Simulation summary

La2RhBi4 [P-4m2], Si substituting for Bi (site 2 of 3), 1 in 16 by DFT-HSE06 → energy of substitution 1.5 eV
rhombohedral Y8NSe3S3 [R-3m], neutral nitrogen self-interstitial (N_i), 30-atom cell, from the pure elements by DFT-r2SCAN → formation energy E_f -1.6 eV
SrRh6GeAs3 [P-6m2], Sb substituting for As, 1 in 9 by r2SCAN+SOC (remark: doubtful: it includes the strain energy of another functional's geometry) → energy of substitution 0.5 eV
tetragonal W3V4(101) surface [I4/mmm], 9.1 Å film by DFT-HSE06 → calculated band-gap energy 0.0 eV
tetragonal AuPtCa4(101) surface [P4/mmm], 4.0 Å film by DFT-PBEsol → average DOS within approximately ±0.2 eV of the Fermi level 0.733 states/eV per atom
tetragonal cadmium oxide (CdO) [I4/mcm] by DFT-PBEsol → average volume per atom 17 Å3/atom; vs experiment: CdO (Fm-3m): volume 12.94 Å³/atom (diffraction)
tetragonal Co4RuZr5(110) surface [P4/mmm], 4.5 Å film by DFT-HSE06 → average DOS within approximately ±0.2 eV of the Fermi level 0.581 states/eV per atom, largest on-site spin moment 1.678 μB
tetragonal Ti5Ge2Sb [I4/mcm], neutral titanium self-interstitial (Ti_i), 32-atom cell, from the pure elements by DFT-r2SCAN → formation energy E_f 3.3 eV
tetragonal Al2Pt9Mg [P4/mmm], neutral aluminum vacancy (V_Al), 48-atom cell, from the pure elements by DFT-r2SCAN (remark: doubtful) → formation energy E_f 3.5 eV
tetragonal VYGe [P4/nmm] by r2SCAN+D3(BJ) → formation enthalpy -0.7 eV per atom
In3AlSb4 [P3m1], (11-20) surface, 6.8 Å film by DFT-HSE06 → ionization energy 5.3 eV
rhombohedral Au2Ti2C(11-20) surface [R-3m], 10.6 Å film by DFT-PBEsol → E_surf 2.1 J/m^2